* B11 AuTi (P4/nmm), +2.4% uniaxial strain along [001]: HISS lowest optical-branch frequency at the BZ center (negative for an imaginary mode) 105.8 cm⁻¹
* rhombohedral AlLaO3 (R-3c), +2.4% biaxial strain in the (10-10) plane: DFT-r2SCAN lowest optical-branch frequency at the BZ center (negative for an imaginary mode) 60.57 cm⁻¹, average lattice thermal conductivity at 300 K 8.660 W m⁻¹ K⁻¹, lattice thermal conductivity (κ_xx + κ_yy + κ_zz)/3 at 300 K with one isotope per element 8.665 W m⁻¹ K⁻¹ [measured: unstrained AlLaO3 (R-3c): thermal conductivity 11.5 W/(m K) (295 K, dc heated bar)]
* L12-ordered Pt3Co, +3% biaxial strain in the (001) plane: PET-OMat-S (machine-learned potential) lowest optical-branch frequency at the BZ center (negative for an imaginary mode) 85.32 cm⁻¹
* CsNO2 (Amm2): vdW-DF3-opt2 lowest optical-branch frequency at the BZ center (negative for an imaginary mode) 67.84 cm⁻¹
* YScIn2N4 (P4mm): SevenNet-l3i5+D3(BJ) (machine-learned potential) lowest optical-branch frequency at the BZ center (negative for an imaginary mode) 104.0 cm⁻¹
* Zn2Pt3CdMg2 (Immm): DFT-HSE06 lowest optical-branch frequency at the BZ center (negative for an imaginary mode) 66.72 cm⁻¹
* Zr2TiMo3N6 (P312): DFT-PBEsol lowest optical-branch frequency at the BZ center (negative for an imaginary mode) 76.27 cm⁻¹
* CuPt4 (I4/mmm): DFT-HSE06 lowest optical-branch frequency at the BZ center (negative for an imaginary mode) 58.52 cm⁻¹